Crystal, Symmetry, Theory, Result, experimental value
intermetallic La3TiBi5, #193, r²SCAN+rVV10, magnetic moment per atom 0.00 μ_B/atom, -
LuNiSn, P-62m, GGA-PBE, average volume per atom 19.3 Å^3/atom, -
Cu2Zn3(SO4)2(OH)6·4H2O, #2, r²SCAN+rVV10, formation energy -1.26 eV/atom, -
Ca2In, Pnma, r²SCAN, magnetic moment per atom 0.00 μ_B/atom, -
CsGaS3, P21/c, r²SCAN+rVV10, calculated density 3.51 g cm⁻³; E_hull (compound itself excluded from the hull) 13 meV atom⁻¹; cohesion energy 3.62 eV/atom, -
SrRuSiO5, #15, r²SCAN, formation energy -2.45 eV/atom, -
Na7Fe2O2F9, #12, r²SCAN+U, average volume per atom 13.6 Å^3/atom, -
cobalt manganese fluoride (Co2Mn3F10), #12, r²SCAN+U, calculated density 4.21 g cm⁻³; E_hull (compound itself excluded from the hull) 11 meV atom⁻¹, -
intermetallic SrIn4, #12, r²SCAN, E_hull (compound itself excluded from the hull) 114 meV atom⁻¹, -
bismuth oxyselenide, #139, an optimally tuned hybrid (PBE-based), tuned fraction of short-range exact exchange 20.9 %; quadratic spread of the Wannier function used to tune the functional 3.99 Å², -
ZnIn3AsSe4, #1, r²SCAN, average volume per atom 28.0 Å^3/atom, -
alpha-copper indium diselenide, -, r²SCAN, calculated band gap Eg 0.00 eV, "band gap = 1.01 eV (chalcopyrite, quoted experimental gap-composition relation)"
Ba3Cd2O3S2, #160, r²SCAN, formation energy -2.05 eV/atom, -
BeSiP2, #115, r²SCAN, magnetic moment per atom 0.00 μ_B/atom, -
SbICl2, #11, rev-vdW-DF2, magnetic moment per atom 0.00 μ_B/atom, -
nickel manganese oxide (Ni2Mn3O6), #5, r²SCAN+U, largest atom-resolved magnetic moment 4.16 Bohr magnetons, -